DFT results

[GGA-PBE] Ru2Nb3N5 in R-3m: mean density of states in a window of roughly ±0.2 eV centred on EF = 0.337 states/eV per atom
[GGA-PBE] Ag2NiSn in Pm, +2.4% biaxial strain in the (001) plane: mean density of states in a window of roughly ±0.2 eV centred on EF = 0.402 states/eV per atom, ΔE vs. the undeformed cell = 6.329 meV atom⁻¹, mean in-plane stress σ∥ (positive = tensile) = 2.301 GPa
[r²SCAN] cubic VN: length of lattice vector a = 4.106 angstrom, crystallographic density Dx = 6.233 g cm⁻³, average nearest-neighbor distance ⟨dNN⟩ = 2.053 angstrom [lab value: a = 4.139 Å (powder), density = 6.04 g/cm³ (cubic)]
[WC] SiO2 in P6_222: average volume per atom = 14 Å3/atom [lab value: volume = 13.23 Å³/atom (diffraction)]
[PET-OMat-S (machine-learned potential)] ZrSn3Te8 in R-3m: elastic stiffness constant C44 = 7.42 GPa
[GFN1-xTB (tight binding)] GeSi5C6 in P3m1: average volume per atom = 11 Å3/atom
[GGA-PBEsol] Sc2O3 in R3m, -1.2% uniaxial strain along [11-20] (remark: doubtful): average electron effective mass = 0.86 m_0
[rev-vdW-DF2] Nb5MoN6 in Amm2, [010] axis strained uniaxially by +1%: mean density of states in a window of roughly ±0.4 eV centred on EF = 0.229 states/eV per atom